First-principles data

* CBr4 (space group C2/c), at 8 GPa: DFT (LDA) calculated smallest direct gap 2.507 eV
* C8H6Se2 (space group P21/c), at 3 GPa: HSE06+D3(BJ) lowest optical phonon at the zone centre (negative if imaginary) 47.95 cm⁻¹
* Ga2Y6N (space group Fm-3m): MACE-MPA-0 (machine-learned potential) formation energy -0.6 eV per atom
* In4B3N2As5 (space group R3m): DFT (r2SCAN) volume 18 Å³ per atom
* LiNbO3-type TaLiO3: DFT-PBEsol (remark: doubtful) hole mass (harmonic mean over directions) 1.878 m_e
* Al3GaN2As2 (space group Cm): TASK calculated smallest direct gap 0.942 eV
* Mo5W4Nb (space group P4/mmm): hybrid DFT (HSE06) (remark: doubtful) density of states within about 0.2 eV of the Fermi level 0.494 states/eV per atom
* ε-Pu: DFT-PBEsol (remark: not the ground state) calculated band gap 0.0 eV; vs experiment: band gap = 0 eV (ε, bcc, metallic, no gap)
* MgCa3C6 (space group Pm): HISS calculated smallest direct gap 2.869 eV
* NbCs2O3F (space group I4mm): DFT (LDA) calculated smallest direct gap 2.369 eV
* GaS (space group Pnnm), started as P21/c: DFT-PBEsol formation energy -0.6 eV per atom; vs experiment: GaS (P63/mmc): formation enthalpy = -210 kJ/mol, or -1.09 eV/atom (298 K, thermochemical tables)
* BaLaBiZrO6 (space group R3): HSE06+BSE (remark: doubtful) binding energy of the lowest direct exciton 0.493 eV, energy of the lowest bright exciton 4.452 eV, onset of strong absorption (10 per μm) 4.316 eV, reflectance at 589 nm 15.07 %, refractive index at 589 nm 2.269
* Na4AuH3 (space group Fmmm): DFT-PBEsol density 3.452 g/cm³, mean distance to the nearest neighbour 2.472 Å, lattice constant a 7.635 Å, lattice constant b 10.26 Å, lattice constant c 14.35 Å, mean distance from the Na site to its 6 nearest neighbours 2.618 Å
* C3Si (space group Pmma): DFT (r2SCAN) volume 8 Å³ per atom
* SrMnIn3 (space group Pm-3m): DFT-PBEsol transverse speed of sound in a polycrystal 2.038 km/s, elastic Debye temperature 229.1 K
* Ga2In2BAs5 (space group Imm2), Imm2 order with 60% unlike pairs: hybrid DFT (HSE06) volume 23 Å³ per atom
* ZrCdSi2O7 (space group C2), -3% uniaxial strain along [100]: DFT-PBEsol electron effective mass 0.53 electron masses
* elpasolite InNaCs2Cl6: PBEsol+SOC (remark: doubtful) hole mass (harmonic mean over directions) 1.595 m_e
* CuPd6Sb2 (space group P-62m): DFT (r2SCAN) formation energy -0.3 eV per atom
* Pt6CoCr (space group P4mm), -2% biaxial strain in the (001) plane: DFT-PBEsol volume 14 Å³ per atom
* Pu2C3-type Y2C3: vdW-DF3-opt1 density of states within about 0.4 eV of the Fermi level 0.356 states/eV per atom
* Na2HF (space group P4/mmm): HSE06+BSE median energy of the optical transitions 5.186 eV
* Cu4Pd5Ge2Sb (space group P3m1): PET-OMat-S (machine-learned potential) lowest optical phonon at the zone centre (negative if imaginary) 33.82 cm⁻¹
* Y2AuCu (space group Pmc21): DFT-PBEsol calculated band gap 0.0 eV
* GaAl2InN3As (space group Pm): DFT-PBEsol formation energy -0.6 eV per atom
* TiMoCSi (space group R3m), at 3 GPa: DFT-PBEsol volume 13 Å³ per atom
* Al2Ga5P4Sb3 (space group R3m), +2.4% biaxial strain in the (10-10) plane: DFT-PBEsol volume 25 Å³ per atom
* CoRu2Sb (space group Fm-3m): v2-sregTM magnetic moment 0.5 μB per atom
* Ta2WSi2C5 (space group R3m): hybrid DFT (HSE06) calculated band gap 0.0 eV
* Mn2TaP2 (space group I4/mmm): optPBE-vdW calculated band gap 0.0 eV
* CoWSi (space group F-43m): r2SCAN+rVV10 volume 14 Å³ per atom
* In4BSb2As3 (space group R3m): hybrid DFT (HSE06) (remark: doubtful: it includes the strain energy of another functional's geometry) formation energy 0.1 eV per atom